crystal  space group  case  functional  remark  result  measured
SrPbTe$_2$  R$\bar{3}$m, #166  -  r2SCAN meta-GGA  without LO-TO splitting  ω$_{max}$(Γ) 125 cm^-1  -
Sr$_2$YAgTe$_4$  P2/m, #10  -  DFT (PBEsol)  -  computed direct gap E$_g$,dir 0.739 eV  -
RbAu3S2  P-3m1  -  MS1  -  volume 29.5 Å3/atom  -
ordered Cd$_{0.2}$Zn$_{0.8}$Te  P3m1, #156  (0001) biaxial strain, ε = +1%  r2SCAN meta-GGA  -  elastic strain energy 1.777 meV atom⁻¹; mean in-plane normal stress in the tension-positive convention 0.934 GPa  -
SnPb3SeTe3  R3m  -  PET-OMAD-S (machine-learned potential)  -  bulk modulus K 41 GPa  -
LiRhS$_2$  P$\bar{3}$m1, #164  -  PET-OMat-S (machine-learned potential)  -  elastic stiffness constant C$_{44}$ 31.74 GPa; Hill-averaged Poisson ratio 0.271; longitudinal sound velocity v$_l$ (polycrystalline) 5.305 km/s; speed of sound (shear waves, polycrystal) 2.973 km/s; Θ$_D$ (elastic) 392.0 K  -
K2SCl4Br2  I4/m  -  PET-OMAD-S (machine-learned potential)  -  formation energy -1.02 eV atom⁻¹  -
AgCuAl$_2$  P6$_3$mc, #186  -  DFT-LDA  -  average DOS within approximately ±0.2 eV of the Fermi level 0.232 states/eV per atom  -
KLi$_2$As  R$\bar{3}$m, #166  -  PET-OMAD-S+D3(BJ) (machine-learned potential)  -  elastic stiffness constant C$_{44}$ 12.14 GPa; Hill-averaged Poisson ratio 0.152; longitudinal sound velocity v$_l$ (polycrystalline) 4.513 km/s; speed of sound (shear waves, polycrystal) 2.890 km/s; Θ$_D$ (elastic) 341.7 K  -
CuAuSn  I4/mmm  +3% uniaxial strain along [110]  DFT (PBEsol)  -  volume 17.9 Å3/atom  -
Pb$_2$SnSSe$_2$  P$\bar{3}$m1, #164  (10$\bar{1}$0) biaxial strain, ε = -2%  BEEF-vdW  -  volume 28.5 Å3/atom  -
Cs2PdS2  Immm  -  RS-DDH+SOC  -  computed direct gap E$_g$,dir 2.917 eV  -
BeHgGeSe$_4$  I$\bar{4}$, #82  -  DFT (PBEsol)  -  formation energy -0.38 eV atom⁻¹  -
Hf$_2$Zr$_3$Rh  R$\bar{3}$m, #166  keeping the Hf$_2$Ti$_3$Rh lattice  DFT (PBEsol)  -  basal-plane resistivity due to electron-phonon scattering at room temperature 67.50 μΩ-cm; phonon-limited resistivity along the c axis at room temperature 45.42 μΩ-cm; λ$_{ep}$ 0.739; electron mean free path λ (300 K) 2.489 nm  -
NaGdSe$_2$  R$\bar{3}$m, #166  -2.4% biaxial strain parallel to (0001), zero out-of-plane strain  PET-OMat-S (machine-learned potential)  -  lowest ω$_{opt}$(Γ) (< 0 if imaginary) 110.4 cm^-1  -
CoC$_2$N$_2$S$_2$  P$\bar{1}$, #2  -  vdW-DF-C09  -  largest local magnetic moment (spin contribution) 0.931 Bohr magnetons  CoC2N2S2 (C2/m): ordered moment = 3.018 μB (for Co, 1.5 K, powder neutron diffraction)
zinc-blende SiC  -  (111) biaxial strain, ε = +1%  GFN1-xTB (tight binding)  -  volume 11.5 Å3/atom  unstrained SiC (F-43m): volume = 10.35 Å³/atom (diffraction)
BaCu$_3$O$_4$  Cmmm, #65  -  r2SCAN meta-GGA  -  lowest ω$_{opt}$(Γ) (< 0 if imaginary) 110.6 cm^-1  -
La$_2$Ti$_4$Co$_3$Ir  Amm2, #38  -  DFT (PBEsol)  -  formation energy -0.36 eV atom⁻¹  -
FeCoNi3  Cm  -  SevenNet-l3i5 (machine-learned potential)  -  volume 10.9 Å3/atom  -
CsY2TlS4  P-6m2  -  SCAN  doubtful: the cell isn't fully relaxed  direction-averaged hole mass m$_h$ (harmonic mean) 0.829 m₀  -
MgY$_2$ScP  P4/mmm, #123  -  HSE06 hybrid DFT  -  formation energy -0.65 eV atom⁻¹  -
TiNbAl$_4$  F$\bar{4}$3m, #216  keeping the LuNbAl$_4$ lattice  TM  -  average DOS within approximately ±0.2 eV of the Fermi level 0.526 states/eV per atom  -
MgScCo$_4$  F$\bar{4}$3m, #216  -  DFT (PBEsol)  -  formation energy -0.21 eV atom⁻¹  -